[LAK] hcp Ho (P63/mmc): lattice constant a = 3.626 Å, c = 5.859 Å [experiment: a = 3.564, c = 5.631 Å (hcp, 293 K)]
[r2SCAN+D3] AlB2-type NbB2 (P6/mmm): lattice constant a = 3.091 Å, c = 3.305 Å [experiment: a = 3.107, c = 3.282 Å (C32)]
[GGA-PBE] hexagonal perovskite Ba5Ta4O15: lattice constant a = 5.839 Å, c = 11.953 Å [experiment: a = 5.79, c = 11.802 Å (powder XRD)]
[PBE+D3] rutile CrO2 (P42/mnm): lattice constant a = 4.420 Å, c = 2.913 Å [experiment: a = 4.41 Å]
[vdW-DF3-opt2] CdSb (Pbca): lattice constant a = 6.540 Å, length of lattice vector b = 8.324 Å, c = 8.605 Å [experiment: a = 6.47 Å (300 K, on the paper's own axes)]
[optB86b-vdW] Li2SiO3 (Cmc21): lattice constant a = 9.399 Å, length of lattice vector b = 5.389 Å, c = 4.689 Å [experiment: a = 9.394, b = 5.404, c = 4.649 Å (298 K, diffraction, on the paper's own axes)]
[r2SCAN0] orthoferrite SmFeO3 (Pnma): lattice constant a = 5.583 Å, length of lattice vector b = 7.670 Å, c = 5.361 Å [experiment: a = 5.595, b = 7.707, c = 5.399 Å (powder XRD, on the paper's own axes)]
[revPBE+D3] KZn4(BO3)3 (P2/c): lattice constant a = 6.896 Å, length of lattice vector b = 5.025 Å, c = 12.542 Å, beta = 92.22 deg